HSE06 run on orthorhombic potassium ferrite (Pna2₁) finished: maximum on-site magnetic moment = 3.72 μB, magnetization = 0.00 T, lowest energy among non-FM spin configurations, referenced to FM = -314 meV per magnetic atom; vs expt.: KFeO2 (Pbca): ordered moment = 3.91 μB (for Fe)
r2SCAN run on hexagonal Ni₃Pd (P6₃/mmc) finished: maximum on-site magnetic moment = 0.85 μB, magnetization = 0.64 T, spin polarization ratio at the Fermi energy (absolute value) = 80 %, lowest energy among non-FM spin configurations, referenced to FM = 35 meV per magnetic atom; vs expt.: Ni0.75Pd0.25 (alloy, Fm-3m): saturation moment per atom = 0.59 μB
PBEsol run on tetragonal Cu₇NiAl₈S₁₆ (P-4m2) (remark: the magnetic order is undecided) finished: maximum on-site magnetic moment = 0.76 μB, magnetization = 0.02 T, spin polarization ratio at the Fermi energy (absolute value) = 75 %, lowest energy among non-FM spin configurations, referenced to FM = 0.0 meV per magnetic atom
r2SCAN run on orthorhombic Y₂MoN₃ (Cmcm) finished: maximum on-site magnetic moment = 1.35 μB, magnetization = 0.00 T, lowest energy among non-FM spin configurations, referenced to FM = -256 meV per magnetic atom
r2SCAN run on monoclinic CaZr₅C₃ (P2₁/m) (remark: the magnetic order is undecided) finished: maximum on-site magnetic moment = 0.11 μB, magnetization = 0.00 T, spin polarization ratio at the Fermi energy (absolute value) = 2 %
r²SCAN+rVV10 run on Fe2P-type dimanganese phosphide finished: maximum on-site magnetic moment = 3.41 μB, magnetization = 1.28 T, spin polarization ratio at the Fermi energy (absolute value) = 21 %, lowest energy among non-FM spin configurations, referenced to FM = -18.8 meV per magnetic atom; vs expt.: ordered moment = 0.84 μB (for Mn, the largest, on two thirds of the pyramidal Mn, by neutron diffraction, on a polycrystal)
r2SCAN run on hexagonal Ti₃Se₄ (P6₃/m) finished: maximum on-site magnetic moment = 0.60 μB, magnetization = 0.00 T, spin polarization ratio at the Fermi energy (absolute value) = 9 %, lowest energy among non-FM spin configurations, referenced to FM = -4 meV per magnetic atom
r²SCAN+rVV10 run on monoclinic Ni₂Bi (C2/m) (remark: the magnetic order is undecided) finished: maximum on-site magnetic moment = 0.83 μB, magnetization = 0.25 T, spin polarization ratio at the Fermi energy (absolute value) = 51 %, lowest energy among non-FM spin configurations, referenced to FM = 0.0 meV per magnetic atom
r²SCAN+rVV10 run on hexagonal Eu(SH)Br (P6₃mc) (remark: the magnetic order is undecided) finished: maximum on-site magnetic moment = 6.85 μB, magnetization = 0.79 T, lowest energy among non-FM spin configurations, referenced to FM = 0.0 meV per magnetic atom
r2SCAN run on rhombohedral K₄ScTi₃Te₈ (R-3m) (remark: the magnetic order is undecided) finished: maximum on-site magnetic moment = 0.96 μB, magnetization = 0.07 T, lowest energy among non-FM spin configurations, referenced to FM = -0.1 meV per magnetic atom
r²SCAN+U run on triclinic NiPtGeO₅ (P-1) finished: maximum on-site magnetic moment = 1.69 μB, magnetization = 0.00 T, lowest energy among non-FM spin configurations, referenced to FM = -22 meV per magnetic atom
r2SCAN run on monoclinic NiFe₅B₁₆N₁₆S₆ (C2) finished: maximum on-site magnetic moment = 3.09 μB, magnetization = 0.00 T, spin polarization ratio at the Fermi energy (absolute value) = 0.00 %, lowest energy among non-FM spin configurations, referenced to FM = -341 meV per magnetic atom
r2SCAN run on rhombohedral Fe₆Zn (R-3) finished: maximum on-site magnetic moment = 2.72 μB, magnetization = 2.16 T, spin polarization ratio at the Fermi energy (absolute value) = 54 %, lowest energy among non-FM spin configurations, referenced to FM = 81 meV per magnetic atom
r2SCAN run on La2FeNi9 (Immm) finished: maximum on-site magnetic moment = 2.99 μB, magnetization = 0.40 T, spin polarization ratio at the Fermi energy (absolute value) = 50 %, lowest energy among non-FM spin configurations, referenced to FM = 127 meV per magnetic atom
r2SCAN run on SrTiInSi2 (P4/nmm) (remark: the magnetic order is undecided) finished: maximum on-site magnetic moment = 0.61 μB, magnetization = 0.00 T, spin polarization ratio at the Fermi energy (absolute value) = 0.00 %, lowest energy among non-FM spin configurations, referenced to FM = -3 meV per magnetic atom
r2SCAN run on HfMn3N (Pm-3m) finished: maximum on-site magnetic moment = 2.88 μB, magnetization = 1.43 T, spin polarization ratio at the Fermi energy (absolute value) = 38 %, lowest energy among non-FM spin configurations, referenced to FM = 124 meV per magnetic atom